DFT results

formula & symmetry & system & functional & remark & result & expt. \\
\hline
Pd$_{2}$Ti & I4/mmm, No. 139 & -2% uniaxial strain along [001] & DFT-PBEsol & without LO-TO splitting & highest zone-center phonon frequency 220 cm-1 & - \\
HfTiMo2 & P4/mmm & - & DFT-PBEsol & - & bulk modulus 176 GPa & - \\
Ir4Ni & R-3m & - & BEEF-vdW & - & volume 14 Å³/atom & - \\
Rh$_{2}$BaP$_{2}$ & I4/mmm, No. 139 & - & DFT-PBEsol & without LO-TO splitting & highest zone-center phonon frequency 384 cm-1 & - \\
SnHf$_{2}$S$_{2}$Se$_{4}$ & P3m1, No. 156 & +2% uniaxial strain along [11-20] & TASK & - & calculated smallest direct gap 2.101 eV & - \\
Y$_{2}$MgSiN$_{4}$ & I$\bar{4}$2m, No. 121 & - & MACE-MPA-0 (machine-learned potential) & - & shear modulus (Hill average) 37.62 GPa; Young's modulus (Hill average) 102.0 GPa; elastic constant C11 175.6 GPa; elastic constant C12 92.39 GPa; elastic constant C13 104.0 GPa; elastic constant C33 124.1 GPa & - \\
Sc$_{2}$Se$_{2}$Te & R$\bar{3}$m, No. 166 & - & r2SCAN+SOC & doubtful: it includes the strain energy of another functional's geometry & formation energy -1.7 eV/atom & - \\
LaSF (lanthanum fluoride sulfide) & P6$_{3}$/mmc, No. 194 & - & PBEsol+D3(BJ) & - & volume 18 Å³/atom & LaSF (P4/nmm): volume = 18.96 Å³/atom (diffraction) \\